Computed values

Formula  Space group  Case  Theory  Remark  Result  lab value
Fe2TiO5  Cmcm  -  r2SCAN+U+rVV10  -  volumetric mass density 4.37 g/cm³; energy relative to competing phases 42 meV atom⁻¹  density 4.4 g/cm³ (pseudobrookite)
Bi3SbTe6  R-3m  -  DFT-HSE06  -  calculated energy gap 0.76 eV  -
stannite-type copper magnesium tin selenide  -  (001) facet  DFT-r2SCAN  on (001), next to Cu and Se  r2SCAN E_act for surface dissociation of H2 (gas-phase initial state) 1.714 eV; ETS(H2 dissociation, r²SCAN) 1.71 eV; dissociative chemisorption energy of H2 with fragments on neighbouring sites at the r²SCAN level 1.67 eV  -
ordered Ga0.5Al0.5Sb  P-4m2  (112) facet  RPBE  on (112), O next to Al, H to Sb  RPBE energy barrier for dissociative chemisorption of H2O(g) 0.10 eV; RPBE activation energy for H2O* dissociation 0.74 eV; ETS for H2O dissociation in RPBE 0.10 eV; RPBE energy of H2O fragments coadsorbed on neighboring sites -0.81 eV  -
CaZrP2  R-3m  -  DFT-r2SCAN  -  heat of formation -1.48 eV/atom  -
CsCu2In9  P6/mmm  -  r2SCAN+rVV10  -  calculated energy gap 0.00 eV  -
zirconium ditelluride  Fd-3m  (100) facet  DFT-r2SCAN  on (100), nearest to Te and Zr  dissociative chemisorption energy of CH4 with fragments on neighbouring sites at the r²SCAN level 1.32 eV  -
Cs2AuPS4  Pbcm  -  DFT-r2SCAN  -  heat of formation -0.94 eV/atom  -
Nd3BiTe2  Cmmm  -  RPBE  -  ΔE_H (RPBE) 0.17 eV; ΔE_ads(OH) at the RPBE level -1.19 eV; RPBE ΔΔE_ads (H − OH) 1.36 eV  -
wurtzite-stannite copper zinc germanium sulfide  -  -  DFT-r2SCAN  -  V/N 18.5 Å^3/atom  -
Ho3AlC3  P3m1  (0001) facet  r2SCAN+D4  -  γ_surf 0.45 J/m²  -
rhombohedral bismuth telluride  R-3m  -  DFT-HSE06  -  calculated direct gap Eg^dir 0.70 eV; calculated band gap including spin-orbit coupling 0.14 eV  smallest direct gap 0.18 eV, band gap 0.15 eV (rhombohedral tetradymite, spectroscopy)
V8C7  P4332  -  DFT-PBEsol  -  total magnetic moment per atom 0.00 μB per atom  -
Sc4HfN4  R-3m  -  DFT-PBEsol  -  modulus of elasticity in shear 99 GPa; Young's modulus E 248 GPa  -
Sc2FeGa8  P4/mmm  (100) facet  DFT-r2SCAN  -  γ_surf 1.19 J/m²  -
Ti3N2  Immm  -  DFT-r2SCAN  -  modulus of elasticity in shear 132 GPa; Young's modulus E 330 GPa  -
gamma-dicalcium silicate  Pnma  -  DD-RSH-CAM  -  calculated energy by which the lowest direct gap exceeds the band gap with the DD-RSH-CAM functional 0.13 eV  -
SrUO4  R-3m  -  DFT-r2SCAN  -  heat of formation -3.45 eV/atom  formation enthalpy -1989.6 kJ/mol (α, 298.15 K, critically selected value from earlier measurements)
TiNiIr2  P4/mmm  (111) facet, slab: large  RPBE  -  ΔE_F (RPBE) -1.045 eV  -
cubic gallium antimonide  -  -  QSGW  -  calculated energy gap 1.01 eV  band gap 0.81 eV (zincblende, 4 K)
Ce3Bi2S  Immm  -  DFT-r2SCAN  -  V/N 32.1 Å^3/atom  -
NiPdSn2  P21/m  -  DFT-r2SCAN  -  volumetric mass density 9.17 g/cm³; energy relative to competing phases 42 meV atom⁻¹; atomisation energy per atom 4.13 eV/atom; Fermi-level density of states 0.38 per eV per atom  -
Nd2Ir2O7  Fd-3m  -  DFT-r2SCAN  -  V/N 12.8 Å^3/atom  -
chalcopyrite AuInSe2  -  -  DFT-r2SCAN  -  heat of formation -0.38 eV/atom  -